First-principles data

formula	space group	system	method	remark	result	measured
Sc-Ru-In compound Sc$_{2}$RuIn	No. 123	under 1.5 GPa	AM05	without LO-TO splitting	top zone-centre optical mode 302 cm^-1	-
wurtzite AlP	No. 186	under 1.5 GPa	DFT (r2SCAN)	-	calculated minimum vertical band gap 2.987 eV	AlP (F-43m) at ambient pressure: smallest direct gap 3.55 eV (300 K)
K$_{4}$Sr$_{4}$AsPBi$_{2}$	No. 107	-	DFT (PBEsol)	-	conduction-band effective mass 0.18 m₀	-
rubidium sodium zinc antimonide (RbNaZn$_{2}$Sb$_{2}$)	No. 164	in the RbNaZn$_{2}$As$_{2}$ lattice	DFT (r2SCAN)	-	average nearest-neighbor distance 2.741 Å; average distance from the Sb site to its 3 nearest neighbors 2.452 Å	-
LuScCF2	C2/m	-	HSE06+D3(BJ)	-	ΔH$_{f}$ -2.59 eV per atom	-
PdPt	C2/m	-	EAM (force field)	-	atomic volume 14.7 Å³/atom	-
Zr-Cr-Fe compound Zr$_{2}$CrFe$_{3}$	No. 166	-	r2SCAN+rVV10	not the ground state	magnetic moment 1.03 μ_B/atom	-
potassium lanthanum selenide (KLaSe$_{2}$)	No. 164	-	DFT (r2SCAN)	-	ΔH$_{f}$ -2.06 eV per atom	-
tantalum phosphide (Ta$_{3}$P$_{5}$)	No. 63	+3% (010) biaxial strain, out-of-plane dimension fixed	PET-MAD-S 1.6 (machine-learned potential)	-	lowest zone-centre optic mode frequency (negative when imaginary) 32.94 cm^-1	-
Al$_{2}$BPAs$_{2}$	No. 156	-	DFT (PBEsol)	-	conduction-band effective mass 0.16 m₀	-
MgNdCo2P2	P-3m1	-	BEEF-vdW	-	DOS near E$_{F}$ (about ±0.2 eV) 0.755 states/eV per atom; spin polarization near E$_{F}$ 14.62 %; largest on-site spin moment 3.127 μB	-
titanium niobium boride (TiNb$_{3}$B$_{4}$)	No. 8	-	HISS	-	atomic volume 11.0 Å³/atom	-
Cd$_{5}$SeTe$_{4}$	No. 160	-	r2SCAN+D3(BJ)-ATM	-	calculated energy band gap 0.86 eV	Cd5SeTe4 (alloy, F-43m): band gap 1.43 eV (photoluminescence)
Ba-Ag-Ga-Sn compound BaAgGaSn$_{2}$	No. 107	-	DFT (r2SCAN)	-	D$_{calc}$ 6.886 g cm⁻³; average nearest-neighbor distance 2.901 Å; lattice parameter along the a axis 4.801 Å; unit cell dimension c 11.56 Å; average distance from the Ag site to its 5 nearest neighbors 2.806 Å	-
Y$_{2}$Cs$_{2}$S$_{3}$Te	No. 156	-4.5% (0001) biaxial strain	TASK	-	calculated energy band gap 1.43 eV	-
Hf-Nb compound HfNb$_{2}$	No. 187	-	vdW-DF3-opt1	-	DOS near E$_{F}$ (about ±0.2 eV) 1.211 states/eV per atom; average v$_{F}$ 3.274 10⁵ m/s	-
Ca4MgTe5	Immm	+2% biaxial strain in the (001) plane	DFT-LDA	-	ΔE vs. the undeformed cell 6.558 meV atom⁻¹; average in-plane stress (tensile positive) 1.734 GPa	-
calcium oxide (CaO)	No. 216	-	DFT (r2SCAN)	-	atomic volume 17.7 Å³/atom	CaO (Fm-3m): volume 13.92 Å³/atom (298 K, diffraction)
TiHf$_{2}$SiC$_{4}$	No. 156	-	SevenNet-l3i5 (machine-learned potential)	-	ΔH$_{f}$ -0.19 eV per atom	-
Zn$_{2}$Sn$_{4}$S$_{3}$Se$_{3}$	No. 156	-	DFT (r2SCAN)	without LO-TO splitting	top zone-centre optical mode 330 cm^-1	-
barium vanadium nitride (BaVN$_{3}$)	No. 63	-	r2SCAN+SOC	-	DOS near E$_{F}$ (about ±0.2 eV) 0.149 states/eV per atom	-
MgHgS2	R-3m	at 4 GPa	DD-RSH-CAM	-	calculated energy band gap 2.57 eV	-
CdZn$_{2}$Se$_{2}$Te	No. 36	-	DFT-LDA	-	calculated minimum vertical band gap 0.927 eV	-
indium scandium aluminum antimonide (InScAl$_{3}$Sb$_{5}$)	No. 44	-	DFT (r2SCAN)	-	lowest zone-centre optic mode frequency (negative when imaginary) 31.97 cm^-1	-
Ca2Ag2SeTeF2	P4mm	-	DFT (PBEsol)	without LO-TO splitting	top zone-centre optical mode 284 cm^-1	-
Ga$_{2}$Zr$_{4}$CN	No. 164	-	DFT (r2SCAN)	-	D$_{calc}$ 6.646 g cm⁻³; average nearest-neighbor distance 2.447 Å; lattice parameter along the a axis 3.308 Å; unit cell dimension c 13.98 Å; average distance from the Zr site to its 3 nearest neighbors 2.285 Å	-
titanium niobium molybdenum nitride (Ti$_{4}$Nb$_{3}$MoN$_{4}$)	No. 107	-	DFT (PBEsol)	-	DOS near E$_{F}$ (about ±0.4 eV) 0.584 states/eV per atom; VRH shear modulus G 81.45 GPa; VRH-averaged elastic modulus E 218.6 GPa; maximum zone-centre vibrational frequency of the computational cell 666.2 cm^-1; ν$_{VRH}$ 0.342; isotropic aggregate V$_{P}$ 6.947 km/s	-
lithium yttrium nickel silicide (LiYNiSi)	No. 216	in the LiYPdSi lattice	PBEsol+DMFT	-	calculated energy band gap 0.44 eV	-
Mg5SeTe4	I-4m2	-2% biaxial strain in the (001) plane	DFT (r2SCAN)	-	ε$_{⊥}$ (normal to the (001) plane) 2.676 %	-
chromium tin oxide (CrSnO$_{2}$)	No. 194	-0.75% (11$\bar{2}$0) biaxial strain	TASK	-	DOS near E$_{F}$ (about ±0.2 eV) 0.096 states/eV per atom; spin polarization near E$_{F}$ 8.87 %; largest on-site spin moment 3.144 μB	-
BeGePAs	No. 24	-	DFT (PBEsol)	-	bulk modulus K 82 GPa	-
ZnAs	Pbca	-0.8% uniaxial strain along [010]	HSE12s	-	calculated minimum vertical band gap 1.531 eV	-